{"compound": "AgBiP2S6", "space_group": "P-1", "observed": "band gap 1.7 eV (powder, 295 K, diffuse reflectance)", "method": "B3LYP", "remark": "it relaxed far from the starting structure", "computed band-gap energy [eV]": 2.66}
{"compound": "Tl3AsSe3", "space_group": "R3m", "observed": "volume 28.50 Å³/atom (diffraction)", "method": "SCAN", "mean atomic volume [A^3/atom]": 29.8}
{"compound": "Heusler-type Mn3Si", "method": "LAK", "remark": "in its own antiferromagnetic order", "net magnetic moment μ [Bohr magnetons per atom]": 0.00}
{"compound": "tetragonal BaTiO3", "observed": "band gap 3.3 eV (n-type)", "method": "B3LYP", "computed band-gap energy [eV]": 3.65}
{"compound": "wolframite-type MgMoO4", "method": "r²SCAN0", "unit cell dimension a [Å]": 4.662, "unit-cell edge length b [Å]": 5.656, "lattice constant c [Å]": 4.849, "angle between the a and c axes [°]": 90.01}
{"compound": "rhombohedral CsGeCl3", "system": "structure from r2SCAN with the rVV10 vdW correction", "method": "CAM-B3LYP", "computed band-gap energy [eV]": 5.14}
{"compound": "L21 Pd2TiSn", "method": "PBEsol", "net magnetic moment μ [Bohr magnetons per atom]": 0.00}
{"compound": "zero-dimensional perovskite Cs4PbBr6", "space_group": "R-3c", "method": "r2SCAN", "energy required to separate the solid into free neutral atoms [eV atom⁻¹]": 3.03}
{"compound": "Cs2 Ge3 Te8 Zn1", "space_group": "P212121", "method": "vdW-DF3-opt2", "ΔHf [eV atom⁻¹]": -0.39}
{"compound": "L12 CrPt3", "space_group": "Pm-3m", "observed": "volume 14.52 Å³/atom (diffraction)", "method": "AM05", "mean atomic volume [A^3/atom]": 14.3}
{"compound": "Ga1 Hf1 Pd2", "space_group": "Fm-3m", "method": "PBEsol", "unit cell dimension a [Å]": 6.342}
{"compound": "Ga1 Pd2", "space_group": "Pnma", "observed": "volume 14.43 Å³/atom (295 K, diffraction)", "method": "PET-MAD (a learned potential that was trained on r²SCAN), at its own relaxed structure and not DFT's", "mean atomic volume [A^3/atom]": 14.6}